First-principles data

crystal, symmetry, case, theory, remark, result, measured
AgH4InO4, No. 10, -, SevenNet-l3i5+D3(BJ) (machine-learned potential), -, atomic volume 10.1 Å³/atom, -
CrN, I4/mmm, -, LAK, -, maximum atom-resolved spin moment 2.659 Bohr magnetons, "CrN (orthorhombic antiferromagnetic, Pnma): ordered moment = 2.36 μB (for Cr, neutron diffraction)"
CuInSn2O6, No. 25, +2.4% axial strain along [001] at fixed cross-section, HSE03, -, maximum atom-resolved spin moment 0.130 Bohr magnetons, -
SnSi5Ge6, Pmm2, -0.5% uniaxial strain along [100], PET-OMat-S (machine-learned potential), -, atomic volume 23.0 Å³/atom, -
InI, -, free-standing 2D crystal, DFT-PBEsol, -, average nearest-neighbor distance 3.165 Å; thickness between the outermost atoms 3.478 Å; lattice parameter along the a axis 4.767 Å; In-site bond length averaged over the 5 nearest neighbours 3.341 Å, -
HfNb2TiO8, Cmm2, +3% biaxial strain in the (010) plane, LAK, "doubtful: the average over energy may be far from the value at the Fermi level itself, and can even change the other way", average DOS within approximately ±0.4 eV of the Fermi level 0.388 states/eV per atom, -
HfMoFe2Sb2, No. 160, "+1.5% (0001) biaxial strain, out-of-plane dimension fixed", DFT-PBEsol, -, strain energy E_s 8.790 meV atom⁻¹; mean in-plane normal stress in the tension-positive convention 5.457 GPa, -
InScN2, No. 156, "+2% (0001) biaxial strain, out-of-plane dimension fixed", DFT-PBE, doubtful, directionally averaged hole effective mass (harmonic mean) 1.427 m_e, -
Ni5CuSb2, No. 38, -, MACE-MPA-0 (machine-learned potential), -, atomic volume 13.2 Å³/atom, -
L12 PdCu3, -, -, MACE-MPA-0 (machine-learned potential), -, wavenumber of the lowest-lying optical phonon at the Brillouin zone centre (negative if imaginary) 138.2 cm-1, -
In2Ga2P3Bi, No. 8, -, DFT-PBE, -, formation energy from the elements -0.17 eV per atom, -
Ga4AlAsPSb3, No. 1, -, AM05, doubtful: it includes the strain energy of another functional's geometry, relative energy vs. the P1 ordering with 80% heteroatomic pairs 3.774 meV atom⁻¹, -
PbSiGe2, No. 115, -, rVV10, doubtful, average DOS within approximately ±0.2 eV of the Fermi level 0.140 states/eV per atom, -
epsilon-TaN, No. 189, -, PET-OMat-S (machine-learned potential), -, formation energy from the elements -1.19 eV per atom, "TaN (phase not stated): formation enthalpy = -58.2 kcal/mol, or -1.26 eV/atom (298 K)"
CuCd, Pm-3m, "+1.5% biaxial strain in the (001) plane, other dimensions held", optB88-vdW, -, average DOS within approximately ±0.2 eV of the Fermi level 0.270 states/eV per atom; average Fermi velocity 14.14 10⁵ m/s; strain energy E_s 4.177 meV atom⁻¹; mean in-plane normal stress in the tension-positive convention 2.604 GPa, -
Mn6WO12, No. 148, -, PBE+U, -, lattice parameter along the a axis 9.303 Å; lattice constant c 8.287 Å, -
HfTa5C6, No. 164, -, DFT-r2SCAN, -, formation energy from the elements -0.82 eV per atom, -
HfSi2, No. 191, -, DFT-r2SCAN, -, atomic volume 16.2 Å³/atom, HfSi2 (Cmcm): volume = 16.23 Å³/atom (diffraction)
SnCd2F6, No. 63, -, r²SCAN+rVV10, doubtful: it includes the strain energy of another functional's geometry, formation energy from the elements -2.46 eV per atom, -
Ta4Co7Cu, C2/m, "+1% biaxial strain in the (100) plane, other dimensions held", AM05, -, average DOS within approximately ±0.4 eV of the Fermi level 1.360 states/eV per atom; strain energy E_s 4.898 meV atom⁻¹; mean in-plane normal stress in the tension-positive convention 6.054 GPa, -
In2AuCl3, P-3m1, at 3 GPa, r²SCAN+rVV10+SOC, -, atomic volume 25.0 Å³/atom, -
TiSiO4, No. 5, +2% (001) biaxial strain, RPBE, doubtful, effective mass of electrons 7.29 m_e, -
LuBi2O4Cl, No. 123, -, DFT-PBE, -, bulk modulus B_0 68 GPa, -
PbZrO2Se, No. 123, external pressure of 10 GPa, DFT (LDA), doubtful, directionally averaged hole effective mass (harmonic mean) 0.109 m_e, -
CuAlGeSe4, No. 82, +1% (100) biaxial strain, DFT-PBEsol, doubtful, effective mass of electrons 0.14 m_e, -
TlI, Fm-3m, -, DFT (LDA), -, atomic volume 38.2 Å³/atom, TlI (Pm-3m): volume = 36.99 Å³/atom (diffraction)
InAlPAs, No. 25, +3% (001) biaxial strain, DFT-PBE, -, lattice parameter along the a axis 4.229 Å; lattice constant b 4.258 Å; lattice constant c 5.657 Å; volumetric mass density 4.038 g/cm³; average nearest-neighbor distance 2.502 Å; shortest As–neighbor distance in the first coordination shell 2.511 Å, -
KNaVF6, No. 216, -2% (001) biaxial strain, DFT-PBEsol, -, average DOS within approximately ±0.2 eV of the Fermi level 0.810 states/eV per atom; degree of spin polarisation around E_F 100 %; maximum atom-resolved spin moment 0.943 Bohr magnetons; strain energy E_s 4.165 meV atom⁻¹; mean in-plane normal stress in the tension-positive convention -2.057 GPa, -
MnVP2, P-3m1, -, SevenNet-0 (machine-learned potential), doubtful: it relaxed to a cell whose proportions differ from the given one's by over 8%, shear modulus (VRH average) 63.27 GPa; polycrystalline Young's modulus (Hill) 165.8 GPa; single-crystal elastic constant C11 186.9 GPa; single-crystal elastic constant C12 120.7 GPa; single-crystal elastic constant C13 111.8 GPa; single-crystal elastic constant C33 255.1 GPa, -
eta carbide (Fe2C), -, +3% (100) biaxial strain, DFT-r2SCAN, -, magnetic moment 1.27 Bohr magnetons per atom, unstrained Fe2C (ε): saturation moment per atom = 1.15 μB
Pb5STe4, No. 139, +1.5% (001) biaxial strain, GFN1-xTB (tight binding), -, atomic volume 29.6 Å³/atom, -
beta-CoAl, -, -, DFT (LDA), -, average DOS within approximately ±0.2 eV of the Fermi level 0.392 states/eV per atom; shear modulus (VRH average) 123.4 GPa; polycrystalline Young's modulus (Hill) 309.1 GPa; single-crystal elastic constant C11 322.2 GPa; single-crystal elastic constant C12 150.2 GPa; single-crystal elastic constant C44 157.3 GPa, Young's modulus = 294 GPa (B2)